Relaxed structures from a DFT study of Er on Ta's site in LiTaO3 (R3c)

They can include metastable forms and reference structures, such as a clean host or a free molecule. Learned potentials proposed many of the starting structures, and made any amorphous part.

A periodic cell (ErLi16O48Ta15, charge +2), relaxed in r2SCAN with forces of up to 0.27 eV/Å left:
80
Lattice="5.1374 -8.8982 0 -5.1374 -8.8982 0 -5.1374 -2.9661 -9.201" pbc="T T T"
Li -2.682 -16.356 -9.165
Li -7.634 -16.197 -9.153
Li -5.152 -11.841 -9.082
Ta -2.622 -10.207 -8.643
Ta -5.219 -6.288 -8.6
O -0.551 -12.559 -8.527
Ta -5.094 -14.824 -8.432
Ta -7.675 -10.384 -8.426
O -1.628 -12.01 -7.752
O -4.149 -19.41 -7.517
O -4.084 -16.165 -7.498
O -6.766 -15.053 -7.483
O -6.623 -11.702 -7.477
O -4.092 -10.644 -7.484
O -1.904 -8.87 -7.479
O -6.99 -8.837 -7.475
O -4.136 -7.313 -7.465
O -1.572 -15.021 -7.43
O -4.443 -13.331 -7.449
Li -5.116 -17.799 -7.033
Li -5.101 -8.996 -6.823
Li -2.566 -13.488 -6.71
Li -7.376 -13.342 -6.635
Ta -2.562 -16.352 -6.138
Ta -5.043 -11.882 -6.149
Er 0.03 -11.811 -6.076
Ta -2.543 -7.386 -6.14
O -3.563 -17.674 -5.166
O -3.227 -14.842 -5.164
O -6.044 -13.188 -5.151
O -3.425 -12.068 -5.158
O -5.705 -10.332 -5.199
O -3.538 -8.714 -5.151
O -0.904 -7.528 -5.155
O -3.206 -5.849 -5.233
O -3.247 -3.18 -5.151
O -1.054 -13.366 -5.138
O -0.834 -10.197 -5.148
O -6.081 -7.631 -5.098
Li -7.615 -10.368 -4.696
Li -5.089 -14.772 -4.611
Li 0.019 -14.837 -4.521
Li -2.617 -10.39 -4.488
Ta -0.114 -8.915 -3.968
Ta -2.479 -13.381 -3.86
Ta -5.09 -8.905 -3.887
Ta -2.549 -4.373 -3.838
O -4.211 -13.599 -2.897
O 0.939 -13.556 -2.888
O 0.93 -10.283 -2.928
O 0.721 -7.432 -2.895
O -1.547 -5.83 -2.924
O -1.597 -18.072 -2.847
Li -2.495 -16.35 -2.765
O -1.547 -14.697 -2.824
O -1.954 -11.84 -2.799
O -4.132 -10.207 -2.816
O -1.635 -9.088 -2.811
O -4.504 -7.435 -2.787
O -1.861 -2.941 -2.747
Li -5.06 -11.905 -2.613
Li -0.059 -11.92 -2.196
Li -2.577 -7.406 -2.169
Ta -0.003 -6.083 -1.759
Ta 2.352 -10.332 -1.679
Ta 0.035 -14.788 -1.542
Ta -2.525 -10.366 -1.515
Li -5.036 -8.729 -0.994
O 1.894 -8.818 -0.654
O -0.978 -16.122 -0.559
O -0.623 -13.277 -0.573
O 1.562 -11.701 -0.587
O -3.166 -8.825 -0.586
O -0.955 -7.26 -0.602
O -3.46 -6.138 -0.594
O -0.754 -4.487 -0.625
O -0.906 -10.588 -0.538
O 1.613 -6.011 -0.549
O -3.641 -11.579 -0.398
O -1.001 -1.648 -0.405

A periodic cell (ErLi16O48Ta15, charge +2), relaxed in HSE06 with forces of up to 0.13 eV/Å left:
80
Lattice="5.1374 -8.8982 0 -5.1374 -8.8982 0 -5.1374 -2.9661 -9.201" pbc="T T T"
Li -2.679 -16.324 -9.172
Li -5.197 -11.901 -9.133
Ta -5.209 -6.156 -8.613
Ta -5.18 -14.827 -8.473
Ta -2.618 -10.437 -8.528
Ta -7.707 -10.359 -8.439
O -1.646 -11.769 -7.653
O -4.227 -19.384 -7.581
O -4.129 -7.348 -7.584
O -4.118 -16.083 -7.497
O -6.793 -15.059 -7.5
O -1.609 -15.002 -7.481
O -4.556 -13.27 -7.533
O -6.678 -11.643 -7.46
O -4.2 -10.57 -7.475
O -1.867 -8.893 -7.526
O -7.085 -8.818 -7.493
O -4.273 -4.716 -7.253
Li -2.673 -13.379 -7.179
Li -5.053 -17.739 -6.881
Li -7.453 -13.308 -6.813
Li -5.169 -8.922 -6.845
Ta -2.525 -7.594 -6.316
Ta -2.571 -16.275 -6.161
Ta -5.098 -11.86 -6.157
Er 0.005 -11.735 -6.163
O -4.574 -5.276 -5.986
O -3.393 -5.765 -5.392
O -3.638 -17.537 -5.212
O -3.064 -14.67 -5.203
O -6.094 -13.189 -5.195
O -3.386 -12.092 -5.234
O -5.732 -10.353 -5.172
O -3.601 -8.688 -5.207
O -6.102 -7.67 -5.174
O -1.039 -7.52 -5.168
O -0.802 -10.127 -5.108
O -3.288 -3.086 -5.091
Li -2.563 -19.164 -4.584
Li -0.126 -5.96 -4.59
Li -2.612 -10.352 -4.506
Li -0.121 -15.063 -4.289
Ta -5.153 -8.914 -3.859
Ta -0.063 -8.916 -3.864
Ta -2.544 -4.265 -3.816
Ta -2.793 -13.308 -3.744
O -1.548 -14.554 -2.994
O -1.929 -11.805 -2.955
O 0.644 -7.275 -2.965
O -1.635 -18.017 -2.877
O 0.924 -13.533 -2.941
O -4.108 -10.196 -2.904
O 1.006 -10.168 -2.894
O -4.542 -7.342 -2.925
O -1.586 -5.76 -2.948
O -4.329 -13.438 -2.807
O -1.649 -9.039 -2.788
O -1.861 -2.898 -2.77
Li -2.555 -16.269 -2.326
Li -2.629 -7.351 -2.328
Li -0.029 -11.833 -2.248
Li -5.135 -11.731 -2.221
Ta 0.009 -14.792 -1.567
Ta -0.072 -6.069 -1.624
Ta 2.552 -10.354 -1.531
Ta -2.584 -10.326 -1.542
O -1.072 -16.087 -0.686
O -0.645 -13.278 -0.612
O -3.638 -11.684 -0.621
O 1.543 -11.663 -0.591
O -0.96 -10.604 -0.594
O 1.855 -8.822 -0.631
O -1.046 -7.301 -0.611
O -3.505 -6.14 -0.632
O 1.57 -6.131 -0.632
O -0.749 -4.473 -0.597
O -3.254 -8.888 -0.521
O -0.942 -1.679 -0.528
Li -0.078 -17.691 -0.105
Li -2.608 -13.356 -0.093

A periodic cell (ErLi16O48Ta15, charge +1, net moment 1 μB), relaxed in HSE06 with forces of up to 0.17 eV/Å left:
80
Lattice="5.1374 -8.8982 0 -5.1374 -8.8982 0 -5.1374 -2.9661 -9.201" pbc="T T T"
Li -2.699 -16.322 -9.159
Li -2.566 -7.437 -9.152
Li -5.118 -11.911 -9.149
Ta -5.24 -6.214 -8.657
Ta -5.184 -14.824 -8.474
Ta -7.685 -10.365 -8.459
Ta -2.585 -10.363 -8.482
O -4.221 -19.252 -7.639
O -1.691 -15.1 -7.589
O -4.526 -13.267 -7.554
O -1.622 -11.722 -7.634
O -4.137 -16.087 -7.492
O -6.806 -15.025 -7.509
O -4.21 -10.577 -7.502
O -7.048 -8.84 -7.502
O -1.92 -8.83 -7.527
O -4.149 -7.287 -7.526
O -6.709 -11.668 -7.448
Li -2.621 -13.381 -7.195
O -4.641 -4.662 -7.203
Li -5.15 -17.608 -6.933
Li -5.125 -8.926 -6.834
Li -7.529 -13.327 -6.693
Ta -2.566 -16.317 -6.167
Ta -5.089 -11.871 -6.174
Er 0.043 -11.54 -6.164
Ta -2.562 -7.427 -6.16
O -0.127 -13.811 -6.075
O -3.613 -17.606 -5.225
O -3.038 -14.698 -5.221
O -6.039 -13.187 -5.191
O -3.388 -12.103 -5.235
O -5.714 -10.358 -5.18
O -3.587 -8.704 -5.196
O -6.08 -7.67 -5.196
O -0.923 -7.576 -5.206
O -3.123 -5.895 -5.18
O -3.268 -3.146 -5.153
O -0.897 -10.139 -5.012
Li -0.134 -5.964 -4.579
Li -7.653 -10.362 -4.523
Li -2.677 -10.378 -4.505
Li -4.982 -6.14 -4.463
Ta -5.152 -8.908 -3.871
Ta -0.065 -8.914 -3.855
Ta -2.568 -4.368 -3.87
Ta -2.757 -13.333 -3.757
O -1.53 -14.569 -2.992
O 0.697 -7.302 -2.954
O -1.625 -18.025 -2.891
O 0.92 -13.533 -2.946
O -1.942 -11.813 -2.933
O -4.105 -10.195 -2.9
O 1.01 -10.189 -2.907
O -4.524 -7.346 -2.943
O -1.513 -5.772 -2.934
O -4.285 -13.465 -2.811
O -1.892 -2.918 -2.821
O -1.63 -9.012 -2.738
Li -2.524 -16.316 -2.267
Li -5.168 -11.76 -2.306
Li -2.623 -7.328 -2.338
Li -0.031 -11.841 -2.244
Ta 0.016 -14.802 -1.589
Ta -0.033 -6.098 -1.626
Ta 2.55 -10.38 -1.549
Ta -2.587 -10.332 -1.538
O -1.051 -16.09 -0.69
O -3.467 -6.15 -0.69
O -0.623 -13.289 -0.607
O -3.632 -11.678 -0.569
O 1.532 -11.67 -0.599
O -0.954 -10.604 -0.602
O 1.92 -8.824 -0.644
O -1.003 -7.324 -0.603
O 1.601 -6.111 -0.622
O -0.758 -4.519 -0.635
O -3.267 -8.907 -0.502
O -0.942 -1.71 -0.543
Li -0.116 -17.723 -0.117

A periodic cell (ErLi16O48Ta15), relaxed in HSE06 with forces of up to 0.20 eV/Å left:
80
Lattice="5.1374 -8.8982 0 -5.1374 -8.8982 0 -5.1374 -2.9661 -9.201" pbc="T T T"
Li -5.142 -11.908 -9.157
Li -2.623 -7.407 -9.144
Ta -5.18 -14.855 -8.459
Ta -2.594 -10.356 -8.485
Ta -7.716 -10.392 -8.442
Ta -5.213 -6.024 -8.431
O -1.843 -15.232 -7.708
O -1.645 -11.733 -7.655
O -4.249 -19.305 -7.61
O -6.811 -15.042 -7.508
O -4.528 -13.291 -7.537
O -6.703 -11.689 -7.45
O -4.22 -10.581 -7.503
O -1.929 -8.848 -7.504
O -4.138 -7.287 -7.51
O -4.228 -4.468 -7.526
O -4.219 -16.134 -7.436
O -7.063 -8.906 -7.449
Li -2.604 -13.42 -7.154
Li -5.133 -8.919 -6.832
Li -0.05 -8.804 -6.83
Li -2.424 -4.457 -6.705
O -5.246 -4.986 -6.603
Ta -2.579 -16.337 -6.189
Ta -5.097 -11.878 -6.173
Er 0.015 -11.677 -6.191
Ta -2.557 -7.416 -6.149
O -2.964 -14.662 -5.271
O -3.603 -17.587 -5.182
O -6.04 -13.187 -5.169
O -3.376 -12.086 -5.246
O -5.718 -10.358 -5.185
O -3.582 -8.706 -5.185
O -6.071 -7.661 -5.222
O -0.935 -7.568 -5.18
O -3.121 -5.884 -5.172
O -0.816 -10.147 -5.065
O -3.295 -3.135 -5.124
Li -4.995 -6.102 -4.565
Li -2.621 -10.347 -4.512
Li 2.593 -10.336 -4.532
Li -0.154 -5.971 -4.46
Ta -5.154 -8.909 -3.866
Ta -2.574 -4.353 -3.862
Ta -2.76 -13.332 -3.777
Ta -0.064 -8.909 -3.837
O -1.533 -14.563 -3.002
O -1.931 -11.815 -2.957
O -1.638 -18.02 -2.896
O -4.298 -13.48 -2.856
O 0.909 -13.523 -2.941
O -4.123 -10.198 -2.9
O 1.002 -10.189 -2.888
O -4.523 -7.345 -2.941
O 0.641 -7.277 -2.933
O -1.548 -5.743 -2.875
O -1.643 -9.037 -2.766
O -1.893 -2.919 -2.793
Li -2.607 -7.357 -2.296
Li 2.554 -7.401 -2.26
Li -0.021 -11.834 -2.222
Li -0.034 -2.914 -2.118
Ta 0.011 -14.808 -1.59
Ta -0.061 -6.01 -1.553
Ta -2.604 -10.374 -1.53
Ta 2.546 -10.368 -1.536
O -1.05 -16.095 -0.687
O -3.48 -6.138 -0.662
O -0.638 -13.294 -0.613
O -3.637 -11.694 -0.616
O 1.517 -11.674 -0.601
O -0.968 -10.616 -0.592
O 1.89 -8.817 -0.648
O -1.017 -7.291 -0.572
O 1.621 -6.116 -0.63
O -0.623 -4.422 -0.575
O -3.253 -8.888 -0.538
O -0.971 -1.685 -0.508
Li 2.563 -13.32 -0.037
Li 5.052 -8.83 -0.033

A periodic cell (ErLi16O48Ta15, charge -1, net moment 1 μB), relaxed in HSE06 with forces of up to 0.14 eV/Å left:
80
Lattice="5.1374 -8.8982 0 -5.1374 -8.8982 0 -5.1374 -2.9661 -9.201" pbc="T T T"
Li -5.128 -11.863 -9.174
Li -2.572 -7.456 -9.176
Li -0.022 -11.877 -9.142
Ta -5.143 -14.833 -8.473
Ta -7.71 -10.393 -8.481
Ta -2.594 -10.383 -8.488
Ta -5.099 -5.947 -8.496
O -4.379 -4.464 -7.654
O -4.214 -19.347 -7.621
O -1.689 -11.765 -7.642
O -4.119 -16.109 -7.489
O -6.772 -15.037 -7.52
O -1.616 -15.049 -7.543
O -4.511 -13.287 -7.527
O -6.706 -11.676 -7.488
O -4.227 -10.586 -7.515
O -7.039 -8.84 -7.525
O -1.941 -8.845 -7.523
O -4.12 -7.267 -7.521
Li -2.596 -13.368 -6.962
Li -5.101 -8.911 -6.895
Li -0.029 -8.878 -6.851
Li -2.565 -4.441 -6.853
Ta -2.515 -16.35 -6.22
Ta -5.116 -11.888 -6.161
Er 0.003 -11.85 -6.202
Ta -2.552 -7.409 -6.17
O -3.547 -17.572 -5.206
O -3.087 -14.729 -5.24
O -1.118 -13.524 -5.184
O -6.06 -13.206 -5.188
O -3.468 -12.065 -5.205
O -5.742 -10.343 -5.202
O -0.74 -10.132 -5.162
O -3.558 -8.711 -5.196
O -6.042 -7.654 -5.219
O -0.924 -7.544 -5.211
O -3.202 -5.882 -5.227
O -3.278 -3.161 -5.16
Li -7.681 -10.368 -4.558
Li -2.573 -10.356 -4.583
Li -5.076 -6.047 -4.525
Li -0.01 -5.943 -4.516
Ta -5.131 -8.917 -3.88
Ta -0.036 -8.917 -3.888
Ta -2.588 -4.4 -3.896
Ta -2.616 -13.344 -3.785
O 0.89 -13.557 -2.951
O -1.872 -11.804 -2.953
O 0.64 -7.305 -2.959
O -1.627 -18.016 -2.923
O -4.262 -13.527 -2.92
O -4.109 -10.209 -2.915
O 1.011 -10.197 -2.921
O -4.525 -7.36 -2.925
O -1.567 -5.766 -2.908
O -1.632 -14.642 -2.806
O -1.633 -9.061 -2.84
O -1.922 -2.933 -2.849
Li -2.573 -7.375 -2.282
Li 0.029 -11.857 -2.244
Li 2.516 -7.422 -2.25
Li -0.02 -2.974 -2.225
Ta 0.004 -14.839 -1.568
Ta -2.558 -10.368 -1.573
Ta 2.574 -10.375 -1.574
Ta -0.039 -5.97 -1.598
O -3.548 -11.736 -0.683
O 1.909 -8.825 -0.674
O -3.469 -6.127 -0.656
O -0.995 -16.132 -0.611
O -0.604 -13.294 -0.602
O 1.559 -11.675 -0.606
O -0.93 -10.597 -0.606
O -3.203 -8.866 -0.602
O -1.009 -7.268 -0.62
O 1.619 -6.147 -0.636
O -0.622 -4.409 -0.644
O -0.928 -1.695 -0.628
Li -2.534 -4.431 -0.028

A periodic cell (ErLi16O48Ta15, charge -2), relaxed in HSE06 with forces of up to 0.11 eV/Å left:
80
Lattice="5.1374 -8.8982 0 -5.1374 -8.8982 0 -5.1374 -2.9661 -9.201" pbc="T T T"
Li -5.151 -11.835 -9.19
Li -7.665 -7.416 -9.19
Li -2.581 -7.449 -9.191
Li 0.003 -11.863 -9.104
Ta -5.138 -14.834 -8.475
Ta -7.701 -10.364 -8.482
Ta -2.587 -10.387 -8.481
Ta -5.122 -5.947 -8.482
O -4.208 -19.359 -7.642
O -1.68 -11.761 -7.636
O -4.382 -4.473 -7.643
O -4.136 -16.142 -7.516
O -1.634 -15.057 -7.516
O -6.773 -15.039 -7.52
O -4.499 -13.303 -7.524
O -6.691 -11.683 -7.512
O -4.228 -10.584 -7.523
O -7.052 -8.837 -7.526
O -1.944 -8.846 -7.521
O -4.129 -7.268 -7.518
Li -2.542 -13.367 -6.858
Li -5.138 -8.899 -6.901
Li -0.027 -8.914 -6.854
Li -2.561 -4.421 -6.856
Ta -2.587 -16.312 -6.169
Ta -5.128 -11.887 -6.17
Er 0.004 -11.868 -6.159
Ta -2.554 -7.403 -6.169
O -3.567 -17.64 -5.219
O -3.266 -14.831 -5.206
O -1.105 -13.404 -5.161
O -6.067 -13.209 -5.203
O -3.486 -12.067 -5.219
O -5.745 -10.341 -5.21
O -0.771 -10.135 -5.165
O -3.573 -8.706 -5.202
O -6.082 -7.642 -5.204
O -0.937 -7.549 -5.2
O -3.211 -5.881 -5.224
O -3.251 -3.153 -5.158
Li -7.675 -10.368 -4.563
Li -2.585 -10.362 -4.559
Li -5.135 -5.962 -4.565
Li 0.004 -5.931 -4.5
Ta -2.519 -13.363 -3.891
Ta -5.138 -8.902 -3.887
Ta -0.035 -8.935 -3.892
Ta -2.58 -4.398 -3.891
O -1.633 -18.018 -2.922
O -4.22 -13.569 -2.936
O 0.921 -13.551 -2.924
O -1.92 -11.813 -2.925
O -4.126 -10.201 -2.918
O 1.005 -10.224 -2.919
O -4.511 -7.366 -2.925
O 0.638 -7.354 -2.935
O -1.55 -5.77 -2.931
O -1.594 -14.674 -2.838
O -1.636 -9.079 -2.844
O -1.9 -2.938 -2.842
Li 0.001 -11.867 -2.259
Li -2.542 -7.375 -2.248
Li 2.523 -7.413 -2.245
Li 0.025 -3.009 -2.246
Ta 0.001 -14.841 -1.575
Ta -2.571 -10.381 -1.575
Ta 2.576 -10.382 -1.574
Ta 0.003 -5.934 -1.632
O -3.57 -11.731 -0.668
O 1.909 -8.833 -0.671
O -3.466 -6.126 -0.668
O -0.99 -16.137 -0.609
O -0.616 -13.299 -0.612
O 1.562 -11.684 -0.605
O -0.934 -10.603 -0.605
O -3.2 -8.865 -0.613
O -1.006 -7.241 -0.641
O 1.637 -6.151 -0.639
O -0.623 -4.403 -0.643
O -0.94 -1.688 -0.606

A periodic cell (ErLi16O48Ta15, charge -1, net moment 1 μB), relaxed in HSE06 with forces of up to 0.18 eV/Å left:
80
Lattice="5.1374 -8.8982 0 -5.1374 -8.8982 0 -5.1374 -2.9661 -9.201" pbc="T T T"
Li -2.561 -16.305 -9.173
Li -5.154 -11.829 -9.185
Li 0.004 -11.839 -9.147
Ta -5.139 -14.815 -8.481
Ta -7.693 -10.359 -8.49
Ta -2.592 -10.408 -8.486
Ta -5.127 -5.94 -8.478
O -4.21 -19.347 -7.646
O -1.67 -11.772 -7.645
O -4.35 -4.476 -7.646
O -4.111 -16.126 -7.534
O -6.756 -15.069 -7.506
O -1.62 -15.048 -7.495
O -4.499 -13.297 -7.527
O -6.694 -11.683 -7.518
O -4.229 -10.59 -7.523
O -1.924 -8.878 -7.512
O -7.055 -8.836 -7.516
O -4.123 -7.274 -7.522
Li -5.109 -17.728 -7.042
Li -2.557 -13.361 -6.853
Li -7.657 -13.344 -6.852
Li -5.149 -8.916 -6.898
Ta -2.593 -16.317 -6.166
Ta -5.138 -11.881 -6.17
Er 0.042 -11.908 -6.217
Ta -2.585 -7.438 -6.19
O -3.605 -17.657 -5.232
O -3.266 -14.837 -5.194
O -1.096 -13.38 -5.162
O -6.072 -13.221 -5.215
O -3.502 -12.08 -5.218
O -5.756 -10.343 -5.205
O -3.601 -8.72 -5.216
O -0.931 -7.69 -5.212
O -6.092 -7.637 -5.198
O -3.175 -5.914 -5.216
O -3.255 -3.172 -5.156
O -0.914 -10.173 -5.113
Li -7.687 -10.374 -4.58
Li -5.128 -5.956 -4.556
Li -2.739 -10.385 -4.513
Li -0.005 -5.909 -4.522
Ta -2.515 -13.357 -3.897
Ta -5.16 -8.888 -3.883
Ta -2.565 -4.407 -3.887
Ta 0.021 -8.826 -3.799
O -1.912 -11.779 -2.956
O 0.985 -10.24 -2.958
O -1.649 -18.019 -2.923
O -4.212 -13.558 -2.916
O 0.935 -13.564 -2.929
O -4.113 -10.183 -2.927
O -4.515 -7.365 -2.927
O 0.703 -7.34 -2.903
O -1.511 -5.786 -2.946
O -1.587 -14.657 -2.84
O -1.591 -9.047 -2.814
O -1.894 -2.94 -2.842
Li -5.098 -11.877 -2.273
Li 0.003 -11.879 -2.257
Li -2.543 -7.362 -2.245
Li 2.581 -7.389 -2.2
Ta 0.008 -14.833 -1.576
Ta -2.572 -10.376 -1.574
Ta 2.584 -10.392 -1.576
Ta -0.001 -5.874 -1.594
O -3.574 -11.725 -0.674
O 1.903 -8.835 -0.684
O -3.461 -6.121 -0.667
O -1.001 -16.133 -0.624
O -0.611 -13.294 -0.614
O 1.556 -11.68 -0.619
O -0.939 -10.602 -0.598
O -3.195 -8.855 -0.621
O -0.995 -7.221 -0.637
O 1.632 -6.134 -0.622
O -0.65 -4.383 -0.624
O -0.942 -1.684 -0.602
Li 2.578 -4.479 -0.006

A periodic cell (ErLi16O48Ta15, charge +4), relaxed in HSE06 with forces of up to 0.11 eV/Å left:
80
Lattice="5.1374 -8.8982 0 -5.1374 -8.8982 0 -5.1374 -2.9661 -9.201" pbc="T T T"
Li -2.686 -16.261 -9.164
Li -7.628 -16.202 -9.102
Li -5.097 -11.911 -9.126
O -0.602 -12.532 -8.577
Ta -2.669 -10.215 -8.636
Ta -5.184 -6.319 -8.588
Ta -5.097 -14.837 -8.445
Ta -7.578 -10.407 -8.381
O -1.656 -12.033 -7.789
O -4.131 -19.253 -7.617
O -4.008 -16.112 -7.505
O -6.739 -15.112 -7.489
O -4.512 -13.318 -7.459
O -4.133 -10.658 -7.489
O -1.92 -8.914 -7.471
O -4.101 -7.334 -7.462
O -1.462 -14.978 -7.351
O -6.669 -11.729 -7.395
O -6.938 -8.841 -7.443
Li -5.119 -17.693 -7.04
Li -2.671 -13.526 -6.891
Li -5.057 -8.994 -6.797
Li -7.334 -13.444 -6.619
Er 0.078 -11.74 -6.231
Ta -2.505 -16.363 -6.131
Ta -5.057 -11.885 -6.135
Ta -2.532 -7.427 -6.137
O -3.12 -14.762 -5.196
O -3.386 -12.082 -5.185
O -5.68 -10.351 -5.158
O -0.88 -7.574 -5.186
O -3.139 -5.87 -5.238
O -3.528 -17.619 -5.146
O -0.926 -13.413 -5.055
O -6.029 -13.178 -5.117
O -0.776 -10.228 -5.141
O -3.529 -8.71 -5.115
O -6.048 -7.649 -5.077
O -3.282 -3.197 -5.149
Li -5.1 -14.838 -4.707
Li -7.617 -10.377 -4.681
Li -4.999 -6.056 -4.596
Li -2.576 -10.383 -4.512
Ta -0.101 -8.931 -3.968
Ta -5.087 -8.925 -3.864
Ta -2.669 -13.328 -3.818
Ta -2.571 -4.37 -3.841
O 0.903 -13.594 -2.912
O -4.266 -13.535 -2.861
O 0.965 -10.248 -2.924
O 0.67 -7.374 -2.914
O -1.6 -5.822 -2.865
O -1.563 -18.079 -2.809
O -1.67 -14.701 -2.832
O -1.952 -11.862 -2.827
O -4.124 -10.202 -2.781
O -1.616 -9.123 -2.823
O -4.51 -7.425 -2.752
O -1.9 -2.948 -2.752
Li -2.567 -16.416 -2.657
Li -5.143 -11.841 -2.573
Li -2.581 -7.502 -2.319
Li -0.052 -11.885 -2.213
Ta -0.168 -14.777 -1.672
Ta 2.365 -10.331 -1.673
Ta -0.06 -6.085 -1.733
Ta -2.532 -10.361 -1.5
Li -4.996 -8.658 -0.984
O 1.893 -8.795 -0.687
O -1.005 -16.092 -0.57
O -0.608 -13.299 -0.576
O 1.556 -11.675 -0.584
O -0.914 -10.62 -0.55
O -3.113 -8.81 -0.572
O -0.981 -7.258 -0.574
O 1.577 -6.025 -0.55
O -0.774 -4.481 -0.599
O -3.485 -6.072 -0.534
O -3.64 -11.571 -0.387
O -1.026 -1.649 -0.309

A periodic cell (ErLi16O48Ta15, charge +3, net moment 1 μB), relaxed in HSE06 with forces of up to 0.17 eV/Å left:
80
Lattice="5.1374 -8.8982 0 -5.1374 -8.8982 0 -5.1374 -2.9661 -9.201" pbc="T T T"
Li -2.666 -16.335 -9.167
Li -5.195 -11.923 -9.147
Ta -5.194 -6.156 -8.607
Ta -5.155 -14.842 -8.493
Ta -2.616 -10.442 -8.531
Ta -7.721 -10.35 -8.443
O -1.678 -11.804 -7.661
O -4.249 -19.386 -7.596
O -4.122 -7.341 -7.558
O -4.096 -16.081 -7.506
O -6.78 -15.116 -7.538
O -1.588 -14.987 -7.468
O -4.596 -13.277 -7.518
O -4.211 -10.58 -7.482
O -1.857 -8.931 -7.501
O -7.09 -8.814 -7.499
O -6.725 -11.644 -7.439
Li -2.707 -13.409 -7.185
O -4.24 -4.702 -7.233
Li -5.032 -17.727 -6.881
Li -7.393 -13.406 -6.946
Li -5.178 -8.904 -6.839
Ta -2.513 -7.608 -6.318
Ta -2.556 -16.268 -6.166
Ta -5.115 -11.828 -6.171
Er -0.071 -11.735 -6.232
O -4.524 -5.236 -5.953
O -3.334 -5.721 -5.391
O -3.637 -17.513 -5.209
O -3.067 -14.663 -5.207
O -6.192 -13.155 -5.204
O -3.433 -12.097 -5.219
O -5.738 -10.335 -5.176
O -3.588 -8.697 -5.202
O -6.094 -7.672 -5.177
O -1.027 -7.519 -5.16
O -0.791 -10.149 -5.101
O -3.266 -2.941 -5.047
Li -0.065 -5.973 -4.641
Li -2.515 -19.023 -4.529
Li -2.608 -10.363 -4.49
Li -0.14 -15.058 -4.32
Ta -5.122 -8.91 -3.863
Ta -0.052 -8.921 -3.869
Ta -2.804 -13.313 -3.739
Ta -2.461 -4.374 -3.729
O -1.549 -14.558 -2.996
O 0.928 -13.496 -3.008
O -1.94 -11.809 -2.957
O -1.617 -18.034 -2.884
O -4.098 -10.193 -2.901
O 1.041 -10.195 -2.933
O -4.529 -7.325 -2.942
O 0.652 -7.287 -2.938
O -1.596 -5.811 -2.903
O -4.351 -13.464 -2.814
O -1.629 -9.049 -2.786
O -1.841 -2.95 -2.741
Li -2.53 -16.299 -2.367
Li -0.03 -11.831 -2.262
Li -2.633 -7.405 -2.282
Li -5.111 -11.734 -2.216
Ta 0 -14.8 -1.582
Ta -0.013 -6.09 -1.572
Ta 2.571 -10.359 -1.534
Ta -2.569 -10.334 -1.544
O -1.061 -16.088 -0.686
O -3.499 -6.137 -0.654
O -0.627 -13.274 -0.642
O -3.624 -11.681 -0.608
O 1.562 -11.662 -0.587
O -0.946 -10.607 -0.599
O 1.862 -8.821 -0.646
O -1.018 -7.306 -0.579
O 1.608 -6.115 -0.602
O -0.726 -4.486 -0.582
O -3.238 -8.875 -0.542
O -0.929 -1.682 -0.531
Li -0.054 -17.703 -0.172
Li -2.568 -13.322 -0.077

A periodic cell (ErLi16O48Ta15, charge +2), relaxed in DD-RSH-CAM with forces of up to 0.15 eV/Å left:
80
Lattice="5.1374 -8.8982 0 -5.1374 -8.8982 0 -5.1374 -2.9661 -9.201" pbc="T T T"
Li -2.681 -16.324 -9.183
Li -5.199 -11.905 -9.141
Ta -5.206 -6.157 -8.609
Ta -5.178 -14.827 -8.475
Ta -2.618 -10.435 -8.531
Ta -7.701 -10.353 -8.445
O -1.642 -11.755 -7.66
O -4.213 -19.378 -7.591
O -4.124 -7.34 -7.583
O -4.107 -16.066 -7.498
O -6.779 -15.078 -7.498
O -1.597 -15.012 -7.475
O -4.569 -13.271 -7.532
O -6.678 -11.631 -7.459
O -4.191 -10.586 -7.474
O -1.883 -8.898 -7.516
O -7.098 -8.817 -7.492
Li -2.673 -13.377 -7.206
O -4.272 -4.735 -7.23
Li -5.047 -17.731 -6.894
Li -5.168 -8.926 -6.853
Li -7.446 -13.315 -6.82
Ta -2.53 -7.595 -6.317
Ta -2.572 -16.272 -6.16
Ta -5.103 -11.861 -6.16
Er 0.019 -11.728 -6.179
O -4.553 -5.279 -5.974
O -3.382 -5.757 -5.402
O -3.648 -17.52 -5.214
O -3.045 -14.672 -5.198
O -6.104 -13.179 -5.196
O -3.408 -12.104 -5.221
O -5.716 -10.355 -5.171
O -3.61 -8.675 -5.207
O -6.115 -7.686 -5.17
O -1.054 -7.534 -5.163
O -0.788 -10.135 -5.091
O -3.293 -3.089 -5.072
Li -2.564 -19.162 -4.59
Li -0.155 -5.966 -4.596
Li -2.609 -10.355 -4.51
Li -0.129 -15.074 -4.296
Ta -5.152 -8.916 -3.863
Ta -0.062 -8.915 -3.863
Ta -2.543 -4.263 -3.811
Ta -2.798 -13.311 -3.74
O -1.541 -14.537 -2.992
O 0.625 -7.274 -2.958
O -1.624 -18.034 -2.876
O 0.937 -13.545 -2.937
O -1.954 -11.807 -2.946
O -4.103 -10.178 -2.9
O 1.014 -10.15 -2.89
O -4.56 -7.341 -2.931
O -1.579 -5.746 -2.942
O -4.322 -13.45 -2.799
O -1.639 -9.052 -2.782
O -1.873 -2.904 -2.76
Li -2.554 -16.273 -2.33
Li -0.036 -11.83 -2.252
Li -2.63 -7.35 -2.343
Li -5.135 -11.729 -2.227
Ta 0.009 -14.793 -1.571
Ta -0.073 -6.065 -1.622
Ta 2.553 -10.354 -1.532
Ta -2.588 -10.322 -1.54
O -1.077 -16.07 -0.685
O -0.626 -13.281 -0.61
O -3.648 -11.668 -0.617
O 1.536 -11.646 -0.59
O -0.973 -10.618 -0.589
O 1.873 -8.822 -0.629
O -1.049 -7.287 -0.609
O -3.511 -6.15 -0.637
O 1.562 -6.143 -0.63
O -0.732 -4.474 -0.585
O -3.24 -8.886 -0.52
O -0.953 -1.692 -0.525
Li -0.081 -17.686 -0.128
Li -2.608 -13.356 -0.104
